First-principles data

Q: What does DFT-PBEsol give for Mo [Im-3m] (P = 6 GPa)?
A: The volume is 15.0 Å^3/atom.
In the lab, Mo (Im-3m) at ambient pressure shows a volume of 15.59 Å³/atom (diffraction).

Task: estimate the PET-OMAD-S+D3(BJ) (machine-learned potential) result for Al2 La1 Lu1 O6 [P4/mmm].
Answer: volume 10.2 Å^3/atom

Task: estimate the PET-MAD-S 1.6 (machine-learned potential) result for Al1 B1 N2 [P3m1].
Answer: volume 8.2 Å^3/atom

Q: What does DFT-PBEsol give for Co1 Ir1 [R-3m] (-2.4% axial strain in the [0001] direction)?
A: The volume is 12.3 Å^3/atom.

Q: What does MACE-MPA-0 (machine-learned potential) give for Ru1 Si1 Zr1 [P-62m]?
A: The volume is 16.2 Å^3/atom.
Experiment gives it a volume of 15.78 Å³/atom (diffraction).

Q: What does DFT (LDA) give for Cu1 Na1 S1 [P4/nmm] ((001)-plane biaxial strain: +2%)?
A: The volume is 16.0 Å^3/atom.

Q: What does DFT-r2SCAN give for SrPbTi2O6 [I-42m]?
A: The volume is 12.1 Å^3/atom.

Q: What does non-SCC DFTB (tight binding) give for α-quartz SiO<sub>2</sub> ((0001)-plane biaxial strain: -1%)?
A: The volume is 12.1 Å^3/atom.
Experimentally, unstrained SiO2 (P3121) has a volume of 12.58 Å³/atom (diffraction).